First-principles data

PET-OMAD-S (machine-learned potential) gives rutile tin dioxide a shear modulus (Hill average) of 61.72 GPa, a Young's modulus (Hill average) of 166.4 GPa, an elastic constant C11 of 194.2 GPa, an elastic constant C12 of 178.4 GPa, an elastic constant C13 of 136.5 GPa and an elastic constant C33 of 387.4 GPa. Measurements on SnO2 (P42/mnm) find a shear modulus of 101.7 GPa, a Young's modulus of 263 GPa (298 K), a C11 of 262 GPa (single crystal, ultrasonic pulse superposition), a C12 of 177.2 GPa (cassiterite (rutile structure), 298 K), a C13 of 155.5 GPa (single crystal) and a C33 of 449.6 GPa (cassiterite (rutile structure), 298 K).
PBEsol gives CaAl2Si2-type Mg$_2$BaAs$_2$ a density of 4.221 g/cm³, a mean distance to the nearest neighbour of 2.822 Å, a lattice constant a of 4.464 Å, a lattice constant c of 7.655 Å and a mean distance from the Mg site to its 4 nearest neighbours of 2.704 Å.
PBEsol gives hexagonal SnAgAu$_2$ (#187) a formation energy of 0.00 eV/atom.
PET-OMat-S (machine-learned potential) gives orthorhombic TiWCSi (#25) a formation energy of -0.18 eV/atom.
PBEsol predicts that rocksalt zinc oxide has a shear modulus (Hill average) of 69.44 GPa, a Young's modulus (Hill average) of 185.5 GPa, an elastic constant C11 of 257.5 GPa, an elastic constant C12 of 153.3 GPa, an elastic constant C44 of 84.16 GPa and a highest zone-centre vibration of the computed cell of 454.6 cm⁻¹. Measurements on ZnO (P63mc) find a Young's modulus of 123 GPa. Measurements on ZnO (zincite, P63mc) find a shear modulus of 46.8 GPa (single crystal, 298 K).
LDA predicts that rhombohedral AlBP$_2$ (#160) has a calculated band gap of 0.39 eV.
PBEsol gives Mg2Ge (I4/mcm) a density of 3.277 g/cm³, a mean distance to the nearest neighbour of 2.838 Å, a lattice constant a of 6.582 Å, a lattice constant c of 5.671 Å and a mean distance from the Mg site to its 15 nearest neighbours of 3.274 Å. When Mg2Ge (antifluorite, Fm-3m) is measured, the density is 3.08 g/cm³.
PBEsol predicts that rocksalt lithium bromide has a Poisson's ratio (Hill average) of 0.229, a longitudinal speed of sound in a polycrystal of 3.871 km/s, a transverse speed of sound in a polycrystal of 2.294 km/s and an elastic Debye temperature of 279.7 K. As measured, LiBr (Fm-3m) has a Poisson's ratio of 0.259 (rock salt, 300 K, Hill average of single-crystal elastic constants, ultrasonic pulse), a longitudinal speed of sound of 3.621 km/s (isotropic speed), a transverse speed of sound of 2.083 km/s (rock salt, 295 K, Hill average of single-crystal elastic constants, ultrasonic pulse) and a Debye temperature of 246.8 K (NaCl structure, from elastic constants).
r2SCAN gives Au2SnIn (P3m1) a calculated band gap of 0.00 eV.
PBEsol predicts that hexagonal RuZr$_2$C (#194) has a lowest optical phonon at the zone centre (negative if imaginary) of 54.66 cm⁻¹, a resistivity from phonons at 300 K (in the basal plane) of 78.09 μΩ cm, a resistivity from phonons at 300 K (along c) of 46.03 μΩ cm, an electron-phonon coupling constant λ of 1.362 and an electrons' mean free path at 300 K of 2.087 nm.
PET-OMAD-S+D3(BJ) (machine-learned potential) gives hexagonal SnKP (#186) (on the lattice of KSnAs) (remark: without LO-TO splitting) a highest zone-center phonon of 290 cm-1.
HSE06@PBE predicts that cubic zinc sulfide (+1.5% uniaxial strain along [111], other dimensions held) has a calculated band gap of 3.31 eV. In experiments on unstrained ZnS (sphalerite, F-43m), the band gap is 3.54 eV (298 K).